Computed values

compound & space group & system & method & remark & result & observed \\
\hline
Nb$_5$Al$_2$C$_3$ & R-3m, No. 166 & under biaxial strain of +2.25% in the (0001) plane & PBEsol & - & lattice constant a 3.163 Å; lattice constant c 48.48 Å; density 6.578 g/cm³; mean distance to the nearest neighbour 2.320 Å; shortest distance from C to its first shell of neighbours 2.174 Å; longest distance from C to its first shell of neighbours 2.244 Å & - \\
Ba3ZrHf2O9 & P4/mmm & - & PBE & - & calculated smallest direct gap 3.523 eV & - \\
Ti$_2$GaB & P6$_3$/mmc, No. 194 & in the Ti$_2$GaC lattice & PBEsol & - & density of states within about 0.2 eV of the Fermi level 0.686 states/eV per atom & - \\
ordered W$_{0.75}$Mo$_{0.25}$S$_2$ & P-6m2, No. 187 & +3.6% shear deformation between [0001] and [11-20] & HSE06@PBE & - & calculated band gap 1.43 eV & W0.75Mo0.25S2 (alloy, P63/mmc): band gap 2.27 eV (1 layer, 300 K, scanning tunnelling spectroscopy) \\
ordered Ga$_{0.5}$In$_{1.5}$O$_3$ & Cm, No. 8 & under biaxial strain of +0.8% in the (001) plane & PBE & doubtful & hole mass (harmonic mean over directions) 1.528 m_e & - \\
B1 strontium selenide & - & under biaxial strain of +3% in the (001) plane & LDA & - & volume 30.4 Å³/atom & unstrained SrSe (Fm-3m): volume 30.23 Å³/atom (diffraction) \\
La2FeAlO6 & R-3 & - & SevenNet-l3i5 (machine-learned potential) & - & shear modulus (Hill average) 74.55 GPa; Young's modulus (Hill average) 190.5 GPa; elastic constant C11 253.2 GPa; elastic constant C12 107.5 GPa; elastic constant C13 71.81 GPa; elastic constant C33 274.6 GPa & - \\
HfCoNiSi$_2$ & I-4m2, No. 119 & +2.4% shear deformation between [001] and [110] & PBEsol & - & mean distance to the nearest neighbour 2.344 Å; shortest distance from Si to its first shell of neighbours 2.225 Å; longest distance from Si to its first shell of neighbours 2.296 Å & - \\
HgBrI & P-4m2, No. 115 & - & PET-OMAD-S+D3(BJ) (machine-learned potential) & - & volume 33.4 Å³/atom & - \\
SnSiO4 & C2 & +1.5% uniaxial strain along [010], other dimensions held & PBEsol & - & energy relative to the unstrained cell 0.201 meV/atom; uniaxial stress, positive in tension 0.566 GPa & - \\
MgCeRu$_2$O$_6$ & R32, No. 155 & P = 2 GPa & PBEsol & - & net moment 0.19 μB/atom & - \\
DyMnGe$_3$ & P6$_3$/mmc, No. 194 & - & PBE & - & volume 18.0 Å³/atom & - \\
Ag$_3$CuIn$_8$ & C222, No. 21 & uniaxially strained by -2.4% along [100], zero transverse strain & PBE+D3(BJ) & - & density of states within about 0.4 eV of the Fermi level 0.360 states/eV per atom & - \\
Fe$_4$CoNi & Amm2, No. 38 & +0.75% shear deformation between [010] and [100] & PBE & - & mean distance to the nearest neighbour 2.454 Å; shortest distance from Co to its first shell of neighbours 2.447 Å; longest distance from Co to its first shell of neighbours 2.901 Å & - \\
Ba$_2$TiTaO$_6$ & P4/mmm, No. 123 & under biaxial strain of +2% in the (100) plane & PET-OMat-S (machine-learned potential) & - & energy relative to the unstrained cell 9.820 meV/atom; mean in-plane stress, positive in tension 5.508 GPa & - \\
ordered Hf$_{0.75}$Zr$_{0.25}$O$_2$ & Amm2, No. 38 & uniaxial strain ∥ [001]: +2% & HSE06@PBE & - & calculated smallest direct gap 6.511 eV & - \\
YAl$_3$N$_4$ & Pm-3m, No. 221 & - & PBEsol & without LO-TO splitting & top optical phonon 742 cm-1 & - \\
KSbHf$_2$O$_6$ & I-42m, No. 121 & - & MACE-MPA-0 (machine-learned potential) & - & volume 13.6 Å³/atom & - \\
Ba$_2$PbHf$_3$O$_9$ & P4/mmm, No. 123 & - & PBE & doubtful & hole mass (harmonic mean over directions) 1.661 m_e & - \\
chromium antimony trisulfide (CrSbS$_3$) & - & free-standing 2D crystal & HSE03 & - & largest spin moment on one atom 3.261 μB & - \\
Pd$_2$Pt$_2$GeSi$_3$ & Pm, No. 6 & - & PET-OMat-S (machine-learned potential) & - & volume 15.6 Å³/atom & - \\
Hf2SSe3 & P-3m1 & P-3m1 order with 12% unlike pairs & HSE06@PBE & - & calculated band gap 1.02 eV & Hf2SSe3 (alloy, P-3m1): band gap 1.35 eV (300 K, optical absorption edge) \\
Li$_3$Zn & Fm-3m, No. 225 & - & PBEsol & - & density of states within about 0.2 eV of the Fermi level 0.454 states/eV per atom; mean Fermi velocity 7.434 10⁵ m/s & - \\
Hf3PtS3Se5 & P3m1 & - & MACE-MPA-0+D3(BJ) (machine-learned potential) & - & energy of formation -1.26 eV/atom & - \\
ordered Bi$_2$S$_{1.5}$Te$_{1.5}$ & R3m, No. 160 & - & PBE+D3(BJ) & - & volume 29.2 Å³/atom & - \\
In$_2$GaAlSb$_4$ & P-4m2, No. 115 & - & PBE+D3(BJ) & - & volume 31.7 Å³/atom & - \\
ordered In$_{0.5}$Ga$_{1.5}$O$_3$ & Cm, No. 8 & - & PBE & - & energy of formation -1.64 eV/atom & - \\
WMo$_2$VTe$_8$ & Pm, No. 6 & under biaxial strain of -1% in the (001) plane & PBE+D3(BJ) & - & volume 23.6 Å³/atom & - \\
Bi2O2Se & I4/mmm & -4.5% uniaxial strain along [001], other dimensions held & PBEsol & - & lowest optical phonon at the zone centre (negative if imaginary) 72.84 cm⁻¹ & - \\
Ag$_2$CuSn & Pmm2, No. 25 & - & PET-OMat-S (machine-learned potential) & - & shear modulus (Hill average) 19.31 GPa; Young's modulus (Hill average) 53.66 GPa; Poisson's ratio (Hill average) 0.390; longitudinal speed of sound in a polycrystal 3.398 km/s; transverse speed of sound in a polycrystal 1.446 km/s; elastic Debye temperature 186.1 K & - \\
IrPt$_2$Ni$_5$Si$_8$ & Pm, No. 6 & under biaxial strain of -1.2% in the (001) plane & PBEsol & - & longest distance from Ni to its first shell of neighbours 2.761 Å; strain normal to the (001) plane 0.863 % & - \\
zirconium dioxide (ZrO$_2$) & P4$_2$/nmc, No. 137 & P = 3 GPa & LDA & without LO-TO splitting & top optical phonon 674 cm-1 & ZrO2 (tetragonal, P42/nmc) at ambient pressure: highest zone-centre phonon 648 cm⁻¹ (powder, Raman spectroscopy) \\